First-principles data

free-standing (001) slab of nonpolar orthorhombic (Pbcn) HfO2 with 5 cation layers, indexed with a = 4.9 Å, b = 5.7 Å, c = 5.2 Å, no adsorbates by r2SCAN+rVV10 (remark: the same calculation in HSE06 missed its lab check; the k-mesh can miss a band edge) → IP (bulk VBM, average of both sides) 7.67 eV
one Au atom on free-standing monolayer 1H-WS2 with one W vacancy by rev-vdW-DF2 on r2SCAN+rVV10 geometries (remark: the same calculation in r2SCAN+rVV10 missed its lab check; may not be converged) → ΔE_TS for atom permeation, referenced to the gas-phase atom -3.00 eV, transition-state energy for passing through the sheet, relative to an adatom on the pristine sheet -2.18 eV
Au in Fm-3m, No. 225, free-standing (110) slab, 1.17 nm thick,, 8 atomic layers thick, [001] transport direction, T = 300 K by PBEsol + non-self-consistent spin-orbit coupling on rescaled r2SCAN geometries (remark: not checked against measurements) → ballistic Landauer conductance per unit width at μ − E_F = -0.2 eV 10.7 G₀/nm, ballistic Landauer conductance per unit width at μ − E_F = -0.1 eV 10.5 G₀/nm, ballistic Landauer conductance per unit width at μ − E_F = +0.1 eV 10.4 G₀/nm, ballistic Landauer conductance per unit width at μ − E_F = +0.2 eV 10.5 G₀/nm
CC(C)O adsorbed on Mo(110) by rev-vdW-DF2 (remark: this method missed its lab check; some starts fell apart, so it may be short-lived) → ΔE_form with CH4, H2O and H2 gases as the energy reference 3.51 eV
CoCl2 (10-14) surface, reaction Co* + 2 Cl* + DME(g) → Co vacancy + CoCl2(DME)(g) (DME = 1,2-dimethoxyethane) at a top Co atom (originally bonded to 5 Cl), surface area of 1.49 nm² per cell by r2SCAN+rVV10 (remark: not checked against measurements) → overall reaction energy per removed atom 1.33 eV
amorphous In-Ga-Zn oxide (In:Ga:Zn = 5:1:6), O atom (neighbours In at 2.09 Å (which has 4 O), In at 2.15 Å (5 O), In at 2.21 Å (5 O), In at 2.44 Å (6 O); 1.77 Å from the defect) at an O vacancy (charge +2; the missing O was bonded to 4 In; nearest metals In at 1.7 Å, In at 2.1 Å, In at 2.3 Å, In at 2.5 Å and Zn at 3.2 Å), 1 eV broadening, energy scale calibrated to ZnO's measured peak by LAK with a full core hole on r2SCAN geometries (remark: not checked against measurements; a learned potential made the glass; includes a lasting rearrangement of the glass) → O K-edge σ_abs at peak 1 of 4 1.14 Mb, O K-edge XANES peak height (absolute cross section, 2nd of 4 peaks) 0.57 Mb, maximum cross-section of the 3rd of 4 peaks in the O K-edge absorption spectrum 0.51 Mb, σ_peak (O K-edge, peak 4 of 4) 0.46 Mb
methylated amorphous SiO2 (a model of SiOCH), with 2.8 Si-CH3 and 1.4 OH per nm², H2O adsorbed on a full inhibitor layer of bis(dimethylamino)dimethylsilane (bound by SiMe2(NMe2)2 + H* → SiC4H12N* + C2H7N; 0.7 per nm²), 1.45 nm² cell by transition-state theory on optB88-vdW//r2SCAN+rVV10 (remark: r2SCAN+rVV10 missed its lab check on layers' densities and losses; one patch of a glass that a learned potential made; the slab may have a lower form) → k_B T² d ln k_des/dT for molecular desorption at 250 °C 0.22 eV, common logarithm of k_des in s⁻¹ for the molecularly adsorbed species leaving intact at 150 °C 11.9, common logarithm of k_des in s⁻¹ for the molecularly adsorbed species leaving intact at 250 °C 12.4, common logarithm of k_des in s⁻¹ for the molecularly adsorbed species leaving intact at 350 °C 12.7, common logarithm of k_des in s⁻¹ for the molecularly adsorbed species leaving intact at 450 °C 12.9
corundum V2O3 in R-3c, No. 167 by r2SCAN+rVV10//rev-vdW-DF2 (remark: not checked against measurements; open d shells are described poorly without a U; a lower electronic state may exist) → formation energy -2.68 eV atom⁻¹ [measured: formation enthalpy -1219 kJ/mol (298 K, Kubaschewski thermochemical tables)]
crystalline silicon (Fd-3m) with 7.7×10²⁰ cm⁻³ of aluminum impurities occupying 1.56% of the lattice sites, non-SOC calculation, ordered array of neutral impurities, host at its undoped r2SCAN lattice constants by LAK on r2SCAN geometries (remark: not checked against measurements) → E_VBM − E_F of the pure host at equal hole concentration with a homogeneous compensating background charge 0.254 eV
hydrolytic scission of the Si–N linkage of SiF3-NHSiH3, a molecular model of silicon nitride, facilitated by F⁻ in aqueous medium, 3 extra explicit H2O, [etchant] = 1 M, associative pathway by ωB97M-V/SMD//B3LYP-D4 (remark: this method missed its lab check) → reactant-complex free energy at 25 °C, referenced to the free reactants 17.3 kJ/mol, relative Gibbs energy of TS1 (Si-F formation, 25 °C, separated reactants taken as zero) 21.5 kJ/mol, free energy of intermediate 1 (adduct) at 25 °C with respect to the separated reactants -33.7 kJ/mol, ΔG(separated reactants → transition state 2) for forming the Si–O bond at 25 °C -6.2 kJ/mol, ΔG(separated reactants → adduct Int2) at 25 °C -8.3 kJ/mol, TS3 Gibbs energy vs. free reactants (2 H transfers, 25 °C) 8.1 kJ/mol
aqueous [In(C6H5O7)(OH)(H2O)2]⁻, distorted octahedral, singlet, ligand bound by 1 alcohol OH and 2 carboxyl O, protonated at coordinated alcohol O; ligand, in any protonation state: citrate by B3LYP-D4/C-PCM with no outer waters → length of the O–H bond to the most positive H atom 0.973 Å, zero-point vibrational energy 468.8 kJ/mol, co-ordination number of the indium centre 6
a 5-layer stack of BN in Ab Ba Ac Cb Bc stacking, sites lettered from the bottom, anions in capitals by rev-vdW-DF2 (remark: not checked against measurements) → E_v vs. top-surface vacuum level -5.756 eV, energy of the conduction band bottom with the top-side vacuum level set to zero -1.747 eV
bare Cu(111), reaction Ta(NMe2)5 → Ta(NMe2)4* + NMe2* (Ta(NMe2)5 = pentakis(dimethylamido)tantalum) at a full inhibitor layer of butanethiol (bound by BuSH → C4H9S* + ½ H2; 6.1 per nm²), less one molecule per cell,, 1.48 nm² cell by optB88-vdW//r2SCAN+rVV10 (remark: not checked against measurements; a surface atom is drawn up, over an unknown barrier; an unconfirmed saddle) → energy of the transition state with respect to the separated reactants 1.70 eV, activation barrier from the adsorbed state 2.51 eV, ΔE_TS, inhibited minus uninhibited surface, each at its best site 1.63 eV
(Gd,Ta)-codoped Hf0.5Zr0.5O2 in the non-polar Pbcn phase, with Gd on 3.12% and Ta on 3.12% of cation sites, fully relaxed Hf15Zr15GdTaO64 supercell, one special quasi-random structure by HSE06 on r2SCAN+rVV10 geometries (remark: not checked against measurements; 4f levels left out) → highest occupied level relative to that of the polar Pca2_1 phase, aligned at the anions -0.35 eV, E_CBM − E_CBM(polar Pca21 phase), aligned at the anions 0.20 eV
(2×1)-reconstructed Si0.5Ge0.5(100) with each dimer atom capped by a single H, C atom (in C2H5; bonded to 3 H and C) of reacted C2H4 (turned into C2H5 (with H from the slab, on Si)), adsorbed at an areal density of 0.82/nm² by r2SCAN ΔSCF on r2SCAN+rVV10 geometries (remark: not checked against measurements; one random arrangement of the alloy; other products may be lower) → ΔBE(C 1s) vs. C bonded to 2 H and C in C2H4(g) -1.42 eV, ΔBE_initial-state(C 1s) vs. C bonded to 2 H and C in C2H4(g) 0.16 eV, C 1s BE shift due to final-state effects (ref. C bound to 2 H and C in C2H4 vapour) -1.58 eV
Na5Sn2 in R-3m, r2SCAN structure by r²SCAN → (ρ₀λ)_a, constant mean free path 31.1 ×10⁻¹⁶ Ω m², resistivity–mean free path product for transport along c, constant-λ approximation 49.2 ×10⁻¹⁶ Ω m², ρ_0λ from the directionally averaged conductivity in the constant-mean-free-path approximation 35.4 ×10⁻¹⁶ Ω m²
bare (100)-oriented Si surface reconstructed into a p(2×2) pattern of tilted dimers, GeCl4 adsorbed, A = 1.18 nm² per cell by transition-state theory on optB88-vdW//r2SCAN+rVV10 (remark: not checked against measurements; a lower, reacted state exists) → k_B T² d ln k_des/dT for molecular desorption at 250 °C 0.48 eV, common logarithm of k_des in s⁻¹ for the molecularly adsorbed species leaving intact at 150 °C 10.0, common logarithm of k_des in s⁻¹ for the molecularly adsorbed species leaving intact at 250 °C 11.1, common logarithm of k_des in s⁻¹ for the molecularly adsorbed species leaving intact at 350 °C 11.8, common logarithm of k_des in s⁻¹ for the molecularly adsorbed species leaving intact at 450 °C 12.3
bare monoclinic-phase ZrO2 (-111) substrate, Si atom (in Cl2HSi; bonded to H and 2 Cl, and to O of the surface) of reacted SiHCl3 (split into Cl2HSi (on O and Zr) and Cl (on Zr)), adsorbed at an areal density of 0.75/nm² by r2SCAN+rVV10 (remark: other products may be lower) → d(Si–H) 1.46 Å, minimum bond distance r_min(Si–Cl) 2.08 Å, longest Si–Cl bond length 2.09 Å, Si–O bond length to the surface 1.60 Å, height above the topmost non-hydrogen atom of the adsorbate-free surface 1.6 Å
[SbF4(OH)2]⁻ in aqueous solution, octahedral, spin multiplicity 1 by B3LYP-D4/C-PCM with no outer waters → largest harmonic wavenumber 3758 cm⁻¹
In11 Sr3 in Immm, No. 71, relaxed using the r2SCAN functional, a the shortest axis and c the longest by PBEsol + Boltzmann transport with a constant mean free path (remark: the same calculation in r2SCAN missed its lab check) → Hall carrier concentration n_H at 295 K (from the magnitude of the mean R_H) 3.54 ×10²² cm⁻³, μ_H(295 K) per nm of mean free path 0.844 cm2/V·s
ZnInGaO4 in R3m, P on O's site, ordered model, (3 Ga + 1 Zn)-coordinated O site, charge -1, no free-carrier scattering, 1e20 defects/cm³, averaged over directions by r2SCAN + T-matrix and Boltzmann transport (remark: this method missed its lab check on dopants that give free carriers; the defect's scattering is probably a little low; the real, disordered material conducts heat much less well) → κ_L (300 K, defect IFC perturbation only) 17.3 W/(m·K)
the aqueous cleavage of the Ge-O bond of Ge(OH)3-OSiH3 (a cluster model of SiGe's oxide) by acid hydrolysis with H3O⁺, 3 further explicit waters, etchant at 1 mol/L, associative path by DLPNO-CCSD(T)/CBS//B3LYP-D4 plus ωB97M-V/SMD solvation (remark: this method missed its lab check; in ωB97M-V/SMD it lies below a neighboring minimum, so is no barrier from that side; probably too high, as the hydronium must stay beside the bond) → Gibbs energy ΔG of transition state 2 (transfer of hydrogen) relative to the infinitely separated reactants at 25 °C 61.8 kJ/mol
zinc-blende GaAs in F-43m, No. 216, Pt-on-Ga substitution, total spin moment of 1 μB in the 0 charge state and 0 μB in the -1 charge state by r²SCAN (remark: the spin is unsure; a lower electronic state was found; such barriers missed their lab check, and real ones can be far lower) → Marcus electron-capture barrier, q = 0 0.08 eV, E_b (Marcus), hole capture, q = -1 0.35 eV
β-Si3N4, Ge-on-N substitution, charge +2, spin 1/2, on the N site with 3 Si at a mean 1.73 Å, about C1 symmetry, nucleus: Si with 3 N at 1.69 to 1.72 Å and 1 Ge at 2.23 Å, 2.23 Å from the atom with the most spin by DD-PBE0 on HSE06 geometries (remark: this charge is never the stable one) → atomic spin population (Voronoi partitioning) 0.031 electrons